rhombohedral Sn2Au3Co3 (R-3m, No. 166) by GGA-PBE (remark: doubtful: it relaxed to a cell whose proportions differ from the given one's by over 8%) => net magnetization 0.46 μB per atom
Co3NiSi8 (R-3m), -3% biaxial strain in the (0001) plane by GGA-PBEsol => V/N 12.1 Å³/atom
Hf3ZrN2 (Amm2), -1.2% uniaxial strain along [001] by GGA-PBEsol => DOS near EF (about ±0.2 eV) 0.436 states/eV per atom, energy relative to the unstrained structure 2.326 meV/atom, applied uniaxial stress (σ > 0 for tension) -4.054 GPa
orthorhombic Al4P2AsSb (Pmm2, No. 25) by PET-OMat-S (machine-learned potential) => lowest optical phonon frequency at Γ (imaginary shown as negative) 71.80 cm⁻¹
cubic Ga7Pt3 (Im-3m, No. 229) by DFT-LDA => a-axis length 8.699 Å, ρ_calc 10.83 g/cm^3, mean nearest-neighbour distance 2.552 Å [experiment: a = 8.799 Å (Ir3Sn7 type (D8f))]
monoclinic TaNb2TiO8 (Pm, No. 6) by SevenNet-l3i5 (machine-learned potential) => bulk modulus B 189 GPa
cubic PtSb (Fm-3m, No. 225) by GGA-PBEsol => DOS near EF (about ±0.2 eV) 0.468 states/eV per atom, ⟨vF⟩ 11.51 10⁵ m/s, G_Hill 33.91 GPa, VRH-averaged elastic modulus E 94.22 GPa, energy per atom referenced to the P63/mmc structure 142.3 meV/atom, polycrystalline Poisson's ratio ν (Hill average) 0.389
monoclinic Co2RhIr (Cm, No. 8), uniaxial [010] strain of -1% by GGA-PBEsol => a-axis length 8.588 Å, b-axis lattice constant 2.596 Å, unit cell dimension c 4.413 Å, ρ_calc 14.18 g/cm^3, mean nearest-neighbour distance 2.522 Å, shortest bond length from Rh to its first coordination sphere 2.527 Å
Cs4ZnCl6 (Im-3m) by HSE06@PBE => calculated smallest valence-to-conduction band gap at the same k-point 5.351 eV
hexagonal FeSr3N3 (P6_3/m, No. 176) by GGA-PBEsol (remark: not the ground state) => V/N 18.4 Å³/atom
triclinic PtSSe (P1, No. 1) by DFT-LDA (remark: doubtful: it includes the strain energy of another functional's geometry) => relative energy vs. C2/m ordering -4.911 meV/atom
trigonal Mo2SSe3 (P3m1, No. 156) by PBE0@PBE => calculated bandgap energy 1.77 eV
trigonal GaScYN3 (P3m1, No. 156), +0.75% biaxial strain parallel to (0001) by GGA-PBE => harmonic mean of the directional hole effective masses 0.606 m₀, energy relative to the unstrained structure 1.601 meV/atom, ⟨σ∥⟩ (tension positive) 2.973 GPa
orthorhombic TiZrPbSrO6 (Pmm2, No. 25) by GGA-PBE (remark: doubtful) => electron effective mass 0.83 m₀
tetragonal SnZrBa2O6 (P4/mmm, No. 123) by r2SCAN meta-GGA => harmonic mean of the directional hole effective masses 1.311 m₀
tetragonal TiPbBaO4 (I4mm, No. 107) by r2SCAN meta-GGA => V/N 15.0 Å³/atom
C, two-dimensional structure, in-plane strain: -1.2%, biaxial by SCC-DFTB+LJ (tight binding) (remark: without LO-TO splitting) => highest-frequency Γ mode without LO–TO splitting 1863 cm⁻¹
monoclinic Ga2InSc3N6 (C2, No. 5) by DFT-LDA => ΔEf -1.26 eV/atom
alpha-AlCuCl4, uniaxial [001] strain of +1% by MACE-MPA-0+D3(BJ) (machine-learned potential) => V/N 24.2 Å³/atom [experiment: unstrained AlCuCl4 (Pna21): volume = 25.06 Å³/atom (293 K, diffraction)]
Ru2NiAgAl4 (R-3m) by DFT-LDA => V/N 13.1 Å³/atom
monoclinic SnGe2Si3N8 (C2/m, No. 12), uniaxial [100] strain of +2.4% by PET-OMat-S (machine-learned potential) => V/N 10.0 Å³/atom
BiRuFe2O6 (R3) by GGA-PBEsol => DOS near EF (about ±0.2 eV) 0.513 states/eV per atom, spin polarization ratio near the Fermi energy -88.09 %, largest local spin magnetic moment μ_spin 3.643 Bohr magnetons
SnSiGe2 (P-4m2), +2.4% uniaxial strain along [001] by PET-MAD-S 1.6 (machine-learned potential) => V/N 25.2 Å³/atom
L12 Ni3Pt (Pm-3m) by PW91 => net magnetization 0.62 μB per atom [experiment: saturation moment per atom = 0.415 μB (Cu3Au type, 0 K, ordered state)]